half-Heusler ScNiBi (F4̄3m) by hybrid DFT (HSE06) => calculated electronic band gap 0.3 eV
TiVO₄ (Cmc2₁) by r2SCAN+rVV10 => atomic volume 12 Å³ per atom
Li₃VO₄ (I4̄2m) by DFT (PBE) => atomic volume 11 Å³ per atom; vs observed: Li3VO4 (Pmn21): volume 10.65 Å³/atom (diffraction)
CsRb₂PdF₅ (P4/mbm) by r2SCAN+rVV10 => atomic volume 20 Å³ per atom
MnFe₂TeSe₃ (P1) by DFT (r2SCAN) => atomic volume 26 Å³ per atom
Gd₂Pd₃Pt₃ (Im3̄m) by DFT (r2SCAN) => enthalpy of formation -0.9 eV per atom
SrPbFe₂O₅ (P4/nmm) by DFT (r2SCAN) => enthalpy of formation -1.9 eV per atom
Cr₂CCl₂ (P3̄m1) by HSE06+D3 => largest site-resolved magnetic moment 2.53 Bohr magnetons, μ_0M_s 0.00 T